Simulation summary

crystal  symmetry  system  functional  average volume per atom [Å^3/atom]  experimental value
Hf2Zr2CN3  Cmmm  -  MACE-MPA-0 (machine-learned potential)  12.1  -
trigonal HfRuI6  P-31m  +1.5% isotropic strain within the (0001) plane  HSE06+D3  39.0  -
monoclinic Lu2Sc2N2O3  Cm  -  r²SCAN  13.5  -
rhombohedral As2SSe2  R-3m  -  PET-OMAD-S+D3(BJ) (machine-learned potential)  20.3  -
trigonal InSnSb  P3m1  -  MACE-MPA-0 (machine-learned potential)  30.1  -
Ta3NiPt  Fmm2  -  r²SCAN  16.0  -
Ga7N2P4As  R3m  -  HSE06  18.1  -
MgHfPtZn  F-43m  -  optB86b-vdW  16.9  -
orthorhombic GaAl2N3  Immm  P = 6 GPa  PET-OMat-S+D3(BJ) (machine-learned potential)  8.5  -
monoclinic CoIr3Ni  Cm  -  PET-OMat-S (machine-learned potential)  13.1  -
tetragonal VRhZn  P4/nmm  -3% isotropic strain within the (001) plane  vdW-DF3-opt2  13.2  -
tetragonal Au2CuIn  I4/mmm  -  PET-OMat-S (machine-learned potential)  17.4  -
chalcopyrite zinc germanium phosphide  I-42d  -  SCAN  19.9  volume = 20.05 Å³/atom (diffraction)
ThO2  Fm-3m  -  PET-MAD-S 1.6+D3(BJ) (machine-learned potential)  14.5  volume = 14.63 Å³/atom (diffraction)
rhombohedral In2B3As2Sb3  R3m  -  SG4  21.0  -
tetragonal niobium trialuminide  P4/mmm  -  PET-OMat-S (machine-learned potential)  16.9  -
cubic LaScGa2  Fm-3m  -  vdW-DF3-opt1  22.1  -
rhombohedral Sb4S3SeTe2  R3m  -  rVV10  28.4  -
CsYS2  R-3m  -  HSE06  29.0  -
monoclinic Mg2Cd2Te3S  Cm  -  r²SCAN  31.4  -
tetragonal RhPt  P4/mmm  -  OFR2  14.3  -
θ-alumina  C2/m  uniaxial strain ∥ [010]: -0.5%  rigid-ion Morse (force field)  8.9  unstrained Al2O3 (C2/m): volume = 9.37 Å³/atom (diffraction)
GaAl5P5As  Cm  at 2 GPa  PET-OMat-S (machine-learned potential)  20.8  -
orthorhombic V5Ni  Cmmm  -  r²SCAN  12.7  -